## Cs₂W₃O₉(TeO₃) (space group P6₃, hexagonal)
HSE06+D3, Reuss's bound, as under hydrostatic pressure results
compression modulus: 50 GPa

## KTP-type RbTiO(PO₄)
MS2 results
compression modulus: 89 GPa

## chalcopyrite CdGeAs2 (space group I-42d)
B3LYP results
compression modulus: 52 GPa
experiment: bulk modulus 69.7 GPa

## galenobismutite (PbBi₂S₄)
AM05, Reuss's bound, as under hydrostatic pressure results
remark: it relaxed far from the starting structure
compression modulus: 27 GPa
experiment: bulk modulus 43.9 GPa (galenobismutite, single crystal, single-crystal X-ray diffraction)

## Ca₂MgSi₂O₇ (space group P4̄2₁m, tetragonal)
AM05 results
compression modulus: 86 GPa
experiment: bulk modulus 93.5 GPa (powder, synchrotron X-ray diffraction)

## Be3Al2Si6O18 (space group P6/mcc)
DFT-LDA results
compression modulus: 186 GPa
experiment: bulk modulus 176 GPa (beryl, single crystal, 298 K, adiabatic)

## InVO₄ (space group Cmcm, orthorhombic)
rev-vdW-DF2 results
compression modulus: 80 GPa
experiment: bulk modulus 69 GPa (CrVO4-type)

## L12 LiAl₃
vdW-DF2 results
compression modulus: 52 GPa

## c-In₂O₃
revTPSS results
compression modulus: 156 GPa
experiment: bulk modulus 194.24 GPa (cubic)

## B2 TmCd
revPBE+D3 results
compression modulus: 67 GPa

## antiferroelectric KCN
vdW-DF-cx results
compression modulus: 16 GPa
experiment: KCN (cubic, Fm-3m): bulk modulus 14.3 GPa (single crystal, 298 K, derived from single-crystal elastic constants)

## wolframite-type MgWO₄
SCAN results
compression modulus: 154 GPa
experiment: bulk modulus 160 GPa (wolframite, powder, high-pressure x-ray diffraction)

## cubic KTaO₃
r2SCAN+D4 results
compression modulus: 211 GPa
experiment: bulk modulus 235 GPa (cubic perovskite, adiabatic)

## calcite (CaCO₃)
r2SCAN0 results
compression modulus: 86 GPa
experiment: bulk modulus 71 GPa (calcite)

## marcasite-type FeSe₂ (space group Pnnm, orthorhombic)
rev-vdW-DF2 results
compression modulus: 126 GPa
experiment: bulk modulus 121.6 GPa (marcasite-type orthorhombic, single crystal, 300 K, single-crystal X-ray microdiffraction in diamond anvil cell)

## fluorite UO₂
r2SCAN0 results
compression modulus: 221 GPa
experiment: bulk modulus 209 GPa (uraninite, 298 K, adiabatic)